Compound  Symmetry  Method  Bulk modulus K [GPa]  experiment
Ni2TiO4  Cmmm  r2SCAN+U  145  -
Fe$_{2}$GeNb$_{4}$  Cmmm, #65  DFT (PBEsol)  204  -
CCoLu  P4$_{2}$/mmc, #131  DFT (PBEsol)  160  -
Ta2Fe3Co  R-3m  r2SCAN meta-GGA  204  -
Ga$_{2}$Y  P6/mmm, #191  r2SCAN meta-GGA  82  -
LiO$_{4}$Rh$_{2}$  Fd$\bar{3}$m, #227  DFT (PBEsol)  118  -
Mo$_{6}$Se$_{8}$Ti  P$\bar{1}$, #2  r2SCAN+rVV10  66  -
O$_{8}$Ti$_{3}$Zn$_{2}$  P2$_{1}$, #4  r2SCAN meta-GGA  36  -
GeMn$_{2}$Ni  I4/mmm, #139  r2SCAN meta-GGA  110  -
aluminium phosphate (AlPO$_{4}$)  I$\bar{4}$3m, #217  r2SCAN meta-GGA  83  AlPO4 (α-quartz type, P3121): bulk modulus 29.3 GPa (298 K, adiabatic, Hill average from single-crystal constants, ultrasonic pulse)
Co$_{3}$Tc  P6$_{3}$/mmc, #194  r2SCAN meta-GGA  225  -
Fe$_{5}$Na$_{3}$O$_{12}$  I4$_{1}$/acd, #142  r2SCAN+U  90  -
Al$_{3}$Ca$_{2}$Mn  R$\bar{3}$m, #166  r2SCAN meta-GGA  58  -
Be$_{2}$CoMnNi$_{2}$  P4mm, #99  r2SCAN meta-GGA  166  -
Be$_{16}$Co$_{3}$Fe$_{4}$V  P$\bar{4}$3m, #215  r2SCAN meta-GGA  151  -
KBaHgSb  P4/nmm  r2SCAN meta-GGA  19  -
Lu3Sc5Ni8  Pm-3m  r2SCAN meta-GGA  111  -
Bi$_{2}$PoSeTe  R$\bar{3}$m, #166  r2SCAN+rVV10  32  -
Na2YBe2Ni7Al12O36  Pm  r2SCAN meta-GGA  194  -
Cu$_{2}$F$_{7}$Na$_{2}$  Imma, #74  r2SCAN+U  67  -
Ca2Sb2O7  Imma  r2SCAN meta-GGA  156  bulk modulus 154.6 GPa (295 K, high-pressure X-ray diffraction to 9.23 GPa)
C$_{5}$Co$_{2}$NZr$_{6}$  Pmmm, #47  DFT (PBEsol)  219  -
Mn₃CSb  R3̄m  r2SCAN meta-GGA  81  -
Mo$_{4}$CH$_{2}$  Pbam, #55  DFT (PBEsol)  290  -
BMn$_{3}$N  Cmcm, #63  r2SCAN meta-GGA  147  -
AlFeMn  P6$_{3}$/mmc, #194  r2SCAN meta-GGA  136  -
AlCuFeGe  F$\bar{4}$3m, #216  DFT (PBEsol)  144  -
NaSrP  P-62m  r2SCAN meta-GGA  41  -
Fe$_{6}$GeO$_{8}$  R$\bar{3}$, #148  r2SCAN+U  154  -
CaGaGeMn$_{3}$  P$\bar{6}$m2, #187  r2SCAN meta-GGA  65  -
TmHf3O3N3  I213  r2SCAN meta-GGA  212  -
NaSr4Ru3O12  P21/c  r2SCAN meta-GGA  136  -